With GFN1-xTB (tight binding), we obtain for GeSi2N4 in P21/m ((001) in-plane biaxial strain of +2%) a volume per atom of 12.1 Å³ per atom.
Calculations on cubic barium zirconate ((001) in-plane biaxial strain of -3%) with AM05 yield a computed energy band gap of 3.01 eV. Experimentally, unstrained BaZrO3 (cubic perovskite, Pm-3m) has a band gap of 4.8 eV (powder, UV-visible spectroscopy).
With LDA, we obtain for α-gallium phosphate in P3121 (remark: doubtful) a hole effective mass mh* harmonically averaged over directions of 3.434 m_e.
With PBEsol, we obtain for GaInY2N4 in P2/m a lowest optical phonon frequency at Γ (imaginary shown as negative) of -44.03 cm-1, an average ε∞ of 9.039 and a long-wavelength index of refraction (isotropic average) of 3.006.
Calculations on Na2CoSnO4 in C2/m with PBE yield a magnetic moment per atom of 0.38 Bohr magnetons per atom.
Calculations on Cu2GaAlO4 in P-3m1 (+1.2% biaxial strain in the (0001) plane) with HSE06 yield a computed Eg (direct) of 4.276 eV.
Calculations on HfGeO4 in Cmmm with PBEsol yield a volume per atom of 10.9 Å³ per atom. Measurements on HfGeO4 (I41/a) find a volume of 10.34 Å³/atom (diffraction).
With PBE+D3, we obtain for anti-K2NiF4-type Ca4As2O (+2% strain along the [001] axis, no transverse cell relaxation) a computed Eg (direct) of 1.464 eV.
With PET-MAD-S 1.6 (machine-learned potential), we obtain for C54 titanium digermanide a volume per atom of 15.9 Å³ per atom. As measured, it has a volume of 15.97 Å³/atom (diffraction).
With rigid-ion Morse (force field), we obtain for high-temperature clinoenstatite (magnesium metasilicate) ((001) in-plane biaxial strain of +3%) an energy relative to the unstrained structure of 7.715 meV per atom and a ⟨σ∥⟩ (tension positive) of 3.263 GPa.
Calculations on Ga3As2Sb in I-4m2 with PBEsol yield a volume per atom of 24.6 Å³ per atom.
Calculations on HfSi3C2Ge2 in Amm2 with PET-OMat-S (machine-learned potential) yield a lowest optical phonon frequency at Γ (imaginary shown as negative) of -89.91 cm-1.